DFT results

AgGaNBr [R3m, rhombohedral]
functional: r2SCAN
formation enthalpy: -0.27 eV atom⁻¹

Mg3ZnO4 [Pm, monoclinic], neutral O vacancy (site 3 of 4), 32-atom cell, chemical potentials of the pure elements
functional: PBE+D3(BJ)
remark: doubtful: it includes the strain energy of another functional's geometry
defect formation enthalpy ΔHf: 6.31 eV

PaSO [F-43m, cubic], P on the S site, 1 in every 8 substituted
functional: r2SCAN
near-Fermi-level density of states (DOS, window half-width ≈ 0.4 eV): 1.292 states/eV per atom

HfSiO4 [Cmmm, orthorhombic], (010) facet, 9.8 Å slab
functional: LDA
calculated band gap: 0.92 eV
expt.: bulk HfSiO4 (amorphous): band gap 6.0 eV

FePtNi [P3m1, trigonal]
functional: SevenNet-l3i5 (machine-learned potential)
C44: 35.08 GPa
Poisson's ratio (Voigt–Reuss–Hill average): 0.371
vL (polycrystal): 4.504 km s⁻¹
speed of sound (shear waves, polycrystal): 2.040 km s⁻¹
θD^el: 293.9 K

LiCl [Immm, orthorhombic], neutral Cl vacancy, 54-atom simulation cell, +1.5% equibiaxial strain parallel to (110)
functional: WC
total magnetization of the cell: 1 Bohr magnetons
maximum spin magnetic moment on a single atom: 0.139 Bohr magnetons

fluorite CdF2
functional: PBE
hole effective mass (harmonic mean over directions): 2.789 m₀

Mg3Sn [P63/mmc], (0001) surface, 10.3 Å film
functional: PBE
E_vac − EF: 3.32 eV

ScGaZnO4 [R3m, rhombohedral], (11-20) facet, 8.2 Å slab
functional: LDA
electron affinity χ: 3.50 eV

GeS2 [P3221, trigonal], (0001) facet, 9.2 Å slab
functional: LDA
electron affinity χ: 5.44 eV

WMo2ReS8 [Imm2]
functional: PBE+D3(BJ)
formation enthalpy: -0.84 eV atom⁻¹

Hf8C5 [R-3m, rhombohedral]
functional: WC
calculated band gap: 0.00 eV

cristobalite-type GeO2 [P41212, tetragonal], (001) facet, 9.1 Å slab
functional: HSE06@PBE
calculated band gap: 3.87 eV
expt.: bulk GeO2 (rutile, P42/mnm): band gap 4.6 eV

WSSe [P-3m1, trigonal], Cl on the S site, 1 in every 8 substituted
functional: PBE+D3(BJ)
remark: doubtful
total magnetization of the cell: 0.196 Bohr magnetons
maximum spin magnetic moment on a single atom: 0.038 Bohr magnetons

Ca2Ge2Se3Te3 [Cm, monoclinic]
functional: PBEsol
mean atomic volume: 27.7 Å^3/atom

Pb2SeS [P4/mmm, tetragonal]
functional: rVV10+SOC
Voigt–Reuss–Hill shear modulus: 26.96 GPa
E_VRH: 68.77 GPa
E_mix (ref. PbSe and PbS, both Fm-3m): 12.43 meV atom⁻¹
Poisson's ratio (Voigt–Reuss–Hill average): 0.276
vL (polycrystal): 3.389 km s⁻¹
speed of sound (shear waves, polycrystal): 1.886 km s⁻¹

ullmannite-type PdSbS [P213, cubic]
functional: r2SCAN
a-axis lattice constant: 6.242 Å
expt.: a = 6.185 Å

CdSn5S6 [Pm, monoclinic], In on the Sn site (site 3 of 5), 1 in every 10 substituted
functional: rVV10
remark: doubtful
total magnetization of the cell: 0.437 Bohr magnetons
maximum spin magnetic moment on a single atom: 0.059 Bohr magnetons

CsI3 [Pnma], (001) surface, 15.7 Å film
functional: MACE-MPA-0 (machine-learned potential)
specific surface energy: 0.07 J/m^2

MoWO6 [P4mm]
functional: PBE
mass per unit volume: 5.403 g/cc
average nearest-neighbor distance ⟨dNN⟩: 1.822 Å
a-axis lattice constant: 5.331 Å
average distance d_avg from W to the 5 nearest atoms: 1.883 Å
average distance d_avg from Mo to the 5 nearest atoms: 1.867 Å

C15b CaMgNi4, Ag on the Mg site, 1 in every 4 substituted
functional: PBEsol
near-Fermi-level density of states (DOS, window half-width ≈ 0.4 eV): 0.936 states/eV per atom

Ga2AlPAs2 [P3m1], (11-20) surface, 10.0 Å film
functional: SCAN
calculated band gap: 1.13 eV

Y4InAlN6 [P3m1], C substituting for N (site 3 of 6), 16.7% C
functional: PBEsol
a-axis lattice constant: 3.363 Å
cell length c: 16.22 Å
average nearest-neighbor distance at the 6-coordinate dopant site: 2.409 Å
relative variation of the volume per atom: 1.797 %

HgZnS2 [R3m], (11-20) surface, 4.0 Å film
functional: PBE+D3(BJ)
remark: doubtful: it includes the strain energy of another functional's geometry
specific surface energy: 0.37 J/m^2

Na2MgPb [P63/mmc, hexagonal], (10-10) facet, 17.8 Å slab
functional: PBE
average nearest-neighbor distance ⟨dNN⟩: 3.119 Å
distance between the top and bottom atomic planes of the slab: 16.59 Å
closest atom–atom distance: 2.910 Å

Ga2PN [P-4m2, tetragonal]
functional: PBEsol+D3(BJ)
remark: doubtful: it includes the strain energy of another functional's geometry
E_mix (ref. GaP and GaN, both F-43m): 232.5 meV atom⁻¹

CaCdS2O8 [Amm2, orthorhombic], (010) facet, 6.9 Å slab
functional: revPBE+D3
remark: doubtful: it includes the strain energy of another functional's geometry
specific surface energy: 0.49 J/m^2

Ag10Cu2Sn3Sb [Pm], neutral Ag vacancy (site 7 of 10), 32-atom cell, from the pure elements
functional: PBEsol
remark: doubtful
defect formation enthalpy ΔHf: 0.39 eV

BaFe2Al9 [P6/mmm, hexagonal], Co on the Fe site, 1 in every 4 substituted
functional: PBEsol
remark: doubtful
near-Fermi-level density of states (DOS, window half-width ≈ 0.4 eV): 0.448 states/eV per atom

Hf2Se3S [Cm]
functional: PBE+rVV10L
hole effective mass (harmonic mean over directions): 0.312 m₀

Mo2AsP [Pmc21, orthorhombic], (010) facet, 19.2 Å slab
functional: PBE+rVV10L
E_vac − EF: 3.64 eV

InGa2P3 [Cmc21, orthorhombic], (110) facet, 11.6 Å slab
functional: PET-MAD-S 1.6 (machine-learned potential)
specific surface energy: 0.71 J/m^2